Ti8CN3 [#12]
functional: DFT (r2SCAN)
remark: the magnetic order is undecided
net moment: 0.2 μB per atom

Ni4Pt7 [#2]
functional: DFT (r2SCAN)
largest atomic moment: 1.07 μB
magnetisation: 0.48 T
size of the spin polarisation at Fermi level: 53 %
lead of parallel spins over the best other order: 43 meV per magnetic atom

Sr2Ir [#225], (211) face
functional: DFT (r2SCAN)
work function: 2.5 eV

ScTiSb [#129]
functional: DFT (r2SCAN)
bulk modulus: 95 GPa

Mn5Co3 [#65]
functional: DFT (r2SCAN)
energy of formation: -0.2 eV per atom

Zn3BeSe4 [#160]
functional: DFT (r2SCAN)
density: 5.06 g/cm³
energy above competing phases: 31 meV/atom
cohesive energy: 3.13 eV/atom

Gd2CI [#194]
functional: DFT (r2SCAN)
net moment: 3.7 μB per atom

ZnSnAsP [#24]
functional: r2SCAN+rVV10
lattice thermal conductivity along a at 300 K by the Boltzmann equation in r2SCAN: 24.48 W/(m K)
lattice thermal conductivity along b at 300 K by the Boltzmann equation in r2SCAN: 25.81 W/(m K)
lattice thermal conductivity along c at 300 K by the Boltzmann equation in r2SCAN: 23.29 W/(m K)
free path beyond which half of the heat is carried at 300 K by the Boltzmann equation in r2SCAN: 713.8 nm
mean lattice thermal conductivity with one isotope of each element at 300 K by the Boltzmann equation in r2SCAN: 25.38 W/(m K)
share of the heat-carrying phonons' scattering that is by four-phonon collisions at 300 K by the Boltzmann equation in r2SCAN: 11.7 %
observed: ZnSnAsP (alloy, I-42d): thermal conductivity = 2.3 W/(m K) (300 K, flash thermal diffusivity)

FePt8 [P-1]
functional: DFT (r2SCAN)
shear modulus: 76 GPa
Young's modulus: 209 GPa

Tc3Ru [#221], (111) face
functional: DFT (r2SCAN)
surface energy: 2.3 J/m²

ScTi2Ga4 [#139]
functional: DFT (r2SCAN)
density: 5.92 g/cm³
energy above competing phases: -7 meV/atom
cohesive energy: 4.11 eV/atom
states at Fermi level: 0.49 per eV per atom

Ti2NbO6 [#162]
functional: r2SCAN+rVV10
net moment: 0.1 μB per atom